BLYP+D4 run on silica (P1) finished: formation energy = -2.86 eV/atom; vs observed: SiO2 (P3221): formation enthalpy -910.6 kJ/mol, or -3.146 eV/atom (298.15 K, CODATA key value)
DFT-PBEsol run on Sn6SSe3Te2 (C2/m) finished: formation energy = -0.37 eV/atom
DFT (r2SCAN) run on Cd4HgSe5 (P6_3mc) finished: formation energy = -0.65 eV/atom
MACE-MPA-0 (machine-learned potential) run on PbAg2O2 (I4_1/amd) finished: formation energy = -0.52 eV/atom
PET-OMAD-S (machine-learned potential) run on TlSe-type InGaSe2 finished: formation energy = -0.47 eV/atom
DFT-PBEsol run on AgInSTe (I2_12_12_1) finished: formation energy = -0.30 eV/atom
MACE-MPA-0 (machine-learned potential) run on SnGeSi2O8 (P3m1) finished: formation energy = -2.15 eV/atom
DFT (LDA) run on Ag6AlSb (Pmm2) finished: formation energy = -0.02 eV/atom
PET-OMat-S (machine-learned potential) run on CoTi2P2Cl2 (Cm) finished: formation energy = -0.93 eV/atom
DFT-PBE run on YPbPS (P4/mmm) finished: formation energy = -1.06 eV/atom
DFT-PBEsol run on Fe2Co2Pd (R3m) (remark: doubtful: two programs disagree under PBEsol) finished: formation energy = 0.11 eV/atom
PET-OMAD-S (machine-learned potential) run on Cd2Hg2SeTe3 (Cm) finished: formation energy = -0.28 eV/atom